crystal; space group; functional; result; observed
rock-salt InN; -; PET-MAD-S 1.6 (machine-learned potential); E_f 0.04 eV per atom; InN (P63mc): formation enthalpy = -17 kJ/mol (298 K, Barin thermochemical tables)
orthorhombic HfVCo2Si2; Pmc21, no. 26; GGA-PBE; average DOS within approximately ±0.4 eV of the Fermi level 0.746 states/eV per atom; -